According to PW91, alpha-AuTi$_3$ (Pm-3m) has an average volume per atom of 16.9 Å³ per atom. Experiment gives it a volume of 17.83 Å³/atom (diffraction).
At the PBEsol level, Pb$_3$HfTi$_2$O$_9$ (Cmmm) shows a CBM effective mass of 0.71 m_e.
According to PBE+D3, Cd$_2$Zn$_6$SeS$_5$Te$_2$ (Cmm2) (biaxially strained by +2% in the (001) plane) has an orientationally averaged effective hole mass (harmonic average) of 0.284 m_e.
At the LDA level, CsRbGe$_2$Br$_6$ (Pm) (remark: doubtful) shows an orientationally averaged effective hole mass (harmonic average) of 2.942 m_e.
According to PBE, Na$_3$CuI$_4$ (P-43m) (remark: without LO-TO splitting) has a highest Γ-point phonon frequency of 154 cm-1.
At the PBEsol level, CoRuAl$_2$ (P4/mmm) (+3% [001] uniaxial strain, lateral dimensions fixed) shows a lowest Γ-point phonon frequency excluding acoustic modes (imaginary reported as negative) of 172.3 cm-1.
According to TPSS, Ba$_2$BiNbO$_6$ (I4/m) has a CBM effective mass of 0.60 m_e.
At the PBEsol level, half-Heusler VNiAs shows a density ρ of 7.205 g/cm^3, an average nearest-neighbor distance of 2.399 Å, a unit-cell parameter a of 5.541 Å and an As-site bond length averaged over the 4 nearest neighbours of 2.399 Å.
At the PBE+SOC level, BaCa$_3$ (Fm-3m) shows a v$_L$ (polycrystal) of 3.266 km s⁻¹, a polycrystalline shear wave velocity of 1.818 km s⁻¹ and an elastic-constant Debye temperature T$_D$ of 167.9 K.
At the PBE level, SrNi$_2$P$_4$ (Fddd) shows a net magnetization of 0.00 Bohr magnetons per atom.
According to r2SCAN, an isolated sheet of ZnO has an EA of 3.29 eV.
According to r2SCAN, Mg2ZnO3 (P-6m2) (+0.5% biaxial strain in the (0001) plane) has an average volume per atom of 11.1 Å³ per atom.
According to PET-OMat-S (machine-learned potential), In2GaP3 (P3m1) (+1.5% uniaxial strain along [0001]) has an average volume per atom of 24.8 Å³ per atom.
According to PBE+D3(BJ), ZrPtS$_4$ (P2/m) (uniaxial strain ε = -2% along [010]) has a unit-cell parameter a of 5.665 Å, a cell length b of 3.536 Å, a length of lattice vector c of 5.853 Å, a density ρ of 5.876 g/cm^3, an average nearest-neighbor distance of 2.445 Å and a shortest S–neighbor distance in the first coordination shell of 2.411 Å.
At the PBE level, Sr$_2$ZrPbO$_6$ (Amm2) shows a CBM effective mass of 0.26 m_e.
At the PBE level, Cs$_3$Cl$_2$Br (Immm) (uniaxial strain ε = -3.6% along [100]) shows a CBM effective mass of 0.41 m_e.